{"compound": "zirconium", "space_group": "R-3m", "method": "DFT (r2SCAN)", "bulk elastic modulus [GPa]": 93, "experiment": "Zr (P63/mmc): bulk modulus 89.24 GPa (298 K)"}
{"compound": "CoO24P6Ti4", "space_group": "R-3", "method": "r²SCAN+U", "bulk elastic modulus [GPa]": 119}
{"compound": "Ni4Pt", "space_group": "I4/m", "method": "DFT (r2SCAN)", "bulk elastic modulus [GPa]": 224}
{"compound": "cubic Sc2O3", "space_group": "Ia-3", "method": "DFT (r2SCAN)", "bulk elastic modulus [GPa]": 182, "experiment": "bulk modulus 198 GPa (single crystal, equation of state)"}
{"compound": "AuBGe7Ni16Pt15Si24", "space_group": "P1", "method": "DFT (r2SCAN)", "bulk elastic modulus [GPa]": 175}
{"compound": "F20MgMo3", "space_group": "C2/m", "method": "r²SCAN+U+rVV10", "bulk elastic modulus [GPa]": 15}
{"compound": "Bi3F10I5Sb2", "space_group": "P-1", "method": "r²SCAN+D4", "bulk elastic modulus [GPa]": 16}
{"compound": "NaCu3Ti4O12", "space_group": "P-1", "method": "DFT (r2SCAN)", "bulk elastic modulus [GPa]": 108}